We ran PBEsol on Cu2LiMg3 (space group P4/mmm, tetragonal) and found that its volume per atom is 16.4 A^3/atom. When GeC (space group R3m, rhombohedral) is calculated with GFN1-xTB (tight binding), the volume per atom is 12.4 A^3/atom. When PtCoMnMg (space group P-42m, tetragonal) (+2% biaxial strain parallel to (100)) is calculated with PBEsol, the volume per atom is 13.5 A^3/atom. We ran Stillinger-Weber (force field) on ordered ZnSe0.5S0.25Te0.25 (space group I-42m, tetragonal) and found that its volume per atom is 23.5 A^3/atom. As measured, C14H10N2 (P21/c) at ambient pressure has a volume of 9.51 Å³/atom (296 K, diffraction). We ran PBEsol+D3 on C14H10N2 (space group P2_1/c, monoclinic) (at 1 GPa) and found that its volume per atom is 8.1 A^3/atom. When IrY4S3 (space group Cmmm, orthorhombic) is calculated with PBEsol, the volume per atom is 21.3 A^3/atom. When Sn3Pb3S2Se4 (space group P-3m1, trigonal) is calculated with PBEsol, the volume per atom is 26.3 A^3/atom. Measurements on CF4 (C2/c) at ambient pressure find a volume of 13.28 Å³/atom (diffraction). When alpha-CF4 (at 1 GPa) is calculated with HSE06+D3, the volume per atom is 12.0 A^3/atom.